When Ga2AlSb3 (I-4m2) is calculated with GW (G0W0@PBEsol), the calculated lowest direct bandgap is 0.985 eV.

When a two-dimensional crystal of antimony(III) selenide (both in-plane lattice constants changed by +1%) is calculated with GGA-PBE, the calculated lowest direct bandgap is 0.837 eV.

We ran HSE06@PBE on rhombohedral WSSe (R3m) (at 1 GPa) and found that its calculated lowest direct bandgap is 2.345 eV. As measured, WSSe (alloy, P63/mmc) has an optical gap of 1.77 eV (1 layer, micro-photoluminescence peak).

We ran HSE06@PBE on orthorhombic K2TeOF4 (Cmcm) (at 20 GPa) and found that its calculated lowest direct bandgap is 6.013 eV.